Simulation summary

GeSi2 (I-4m2), +1.2% uniaxial strain along [001]; Tersoff (force field); volume: 20.9 Å³/atom
Ta3ZrTi2N6 (P4/mmm); HSE06; volume: 10.4 Å³/atom
AlB6N4P3 (R3m), +3% biaxial strain in the (0001) plane; HSE06; volume: 9.5 Å³/atom
ordered PbSe0.25Te0.75 (P4/mmm), -1.5% biaxial strain in the (110) plane; PBEsol; volume: 31.3 Å³/atom
4H-ZnS (P6_3mc), +1% uniaxial strain along [0001]; Stillinger-Weber (force field); volume: 19.8 Å³/atom; vs expt.: unstrained ZnS (4-layer polytype, P63mc): volume 19.81 Å³/atom (diffraction)
ordered Ga0.4Al0.6Sb (R3m), at 4 GPa; MACE-MPA-0 (machine-learned potential); volume: 28.0 Å³/atom
LiTl (Pm-3m); PET-OMAD-S (machine-learned potential); volume: 19.9 Å³/atom; vs expt.: volume 20.07 Å³/atom (diffraction)
ordered Al0.2In0.4Ga0.4As (Cm); r2SCAN; volume: 24.9 Å³/atom
CsAcF4 (P4/mmm), +1% uniaxial strain along [001]; PBEsol+SOC; volume: 20.7 Å³/atom
GaB4As4Sb (I-4); PBEsol; volume: 15.9 Å³/atom
HfSi3C4 (R3m); mBEEF; volume: 11.5 Å³/atom
trigonal GeSb4Te7, +0.75% uniaxial strain along [11-20]; r2SCAN+rVV10; volume: 31.7 Å³/atom
Cs2NaIrCl6 (Fm-3m), +0.8% uniaxial strain along [110]; rev-vdW-DF2; volume: 27.5 Å³/atom
GaAlS2Se (Cm), -1.2% uniaxial strain along [010]; LDA; volume: 21.5 Å³/atom
MgZrN2 (R-3m); PBEsol; volume: 11.3 Å³/atom
V5S4 (I4/m); PBEsol; volume: 13.6 Å³/atom; vs expt.: volume 14.47 Å³/atom (diffraction)
RuCu (P4/mmm); PET-OMAD-S (machine-learned potential); volume: 12.6 Å³/atom
ScBiS2 (C2/c), -1.6% uniaxial strain along [010]; PBEsol; volume: 23.7 Å³/atom
K2NaInI4 (P2/m); PET-OMAD-S (machine-learned potential); volume: 39.8 Å³/atom
Ga7AlN5As3 (P3m1); SOGGA; volume: 14.9 Å³/atom
L12 NiAu3 (Pm-3m); PET-OMat-S (machine-learned potential); volume: 16.2 Å³/atom
Sr2IrCuC (P4/mmm); PBEsol; volume: 22.1 Å³/atom
1T-PtS2 (P-3m1); SevenNet-l3i5+D3(BJ) (machine-learned potential); volume: 17.7 Å³/atom; vs expt.: volume 18.26 Å³/atom (diffraction)
GeSi3 (Fmm2); PBEsol; volume: 21.8 Å³/atom